{"formula": "PdRu3Y4", "sg": "P4/mmm, tetragonal", "xc": "r2SCAN", "cell volume per atom [Å3/atom]": 20.0}
{"formula": "LiSr2RuO6", "sg": "P21/c", "xc": "r2SCAN", "cell volume per atom [Å3/atom]": 11.9}
{"formula": "C19H13N", "sg": "P-1", "xc": "r²SCAN+rVV10", "cell volume per atom [Å3/atom]": 9.1}
{"formula": "FeHf5Rh4", "sg": "P4/mmm, tetragonal", "xc": "r2SCAN", "cell volume per atom [Å3/atom]": 17.0}
{"formula": "B2LaMgNi8", "sg": "P6/mmm, hexagonal", "xc": "r2SCAN", "cell volume per atom [Å3/atom]": 12.1}
{"formula": "Cu4GaNi15", "sg": "P4/mmm, tetragonal", "xc": "r2SCAN", "cell volume per atom [Å3/atom]": 10.8}
{"formula": "As2BaNiTi", "sg": "I-4m2, tetragonal", "xc": "r2SCAN", "cell volume per atom [Å3/atom]": 21.8}
{"formula": "Cs3Np2Se6Tl", "sg": "C2/m, monoclinic", "xc": "r²SCAN+rVV10", "cell volume per atom [Å3/atom]": 34.3}
{"formula": "Cs2O2Zn", "sg": "P2_1/c, monoclinic", "xc": "r2SCAN", "cell volume per atom [Å3/atom]": 23.8}
{"formula": "DyLiS4Zr", "sg": "Imma, orthorhombic", "xc": "r2SCAN", "cell volume per atom [Å3/atom]": 23.2}
{"formula": "Sc5Ni", "sg": "C2/m", "xc": "r2SCAN", "cell volume per atom [Å3/atom]": 21.8}
{"formula": "HfMoTa4", "sg": "C2/m, monoclinic", "xc": "r2SCAN", "cell volume per atom [Å3/atom]": 18.2}
{"formula": "AuPt2Y2", "sg": "P4/mbm, tetragonal", "xc": "r2SCAN", "cell volume per atom [Å3/atom]": 21.2}
{"formula": "Rh3Sb2Sr", "sg": "C2/m, monoclinic", "xc": "r2SCAN", "cell volume per atom [Å3/atom]": 20.2}
{"formula": "Al4Ir2Mn", "sg": "R-3m, rhombohedral", "xc": "r2SCAN", "cell volume per atom [Å3/atom]": 14.9}
{"formula": "Mg4NiBi", "sg": "C2/c", "xc": "r2SCAN", "cell volume per atom [Å3/atom]": 22.3}
{"formula": "AgGa4Y5", "sg": "P4/mmm, tetragonal", "xc": "r2SCAN", "cell volume per atom [Å3/atom]": 22.9}
{"formula": "C6H5BrN2O2", "sg": "Pna2_1, orthorhombic", "expt.": "volume 11.49 Å³/atom (296 K, diffraction)", "xc": "r²SCAN+rVV10", "cell volume per atom [Å3/atom]": 10.8}
{"formula": "Br2F4ReTl2", "sg": "C2/m, monoclinic", "xc": "r²SCAN+rVV10", "cell volume per atom [Å3/atom]": 21.1}
{"formula": "Sc9MgIn2", "sg": "P4/mmm", "xc": "r2SCAN", "cell volume per atom [Å3/atom]": 23.6}
{"formula": "CeCs2O3", "sg": "Cmc2_1, orthorhombic", "xc": "r2SCAN", "cell volume per atom [Å3/atom]": 24.1}
{"formula": "AgK5O2Se", "sg": "P4/mmm, tetragonal", "xc": "r²SCAN+rVV10", "cell volume per atom [Å3/atom]": 27.8}
{"formula": "GaRuTi", "sg": "I4mm, tetragonal", "xc": "r2SCAN", "cell volume per atom [Å3/atom]": 14.6}
{"formula": "Nb2Ta2Ti3", "sg": "C2/m, monoclinic", "xc": "r2SCAN", "cell volume per atom [Å3/atom]": 17.6}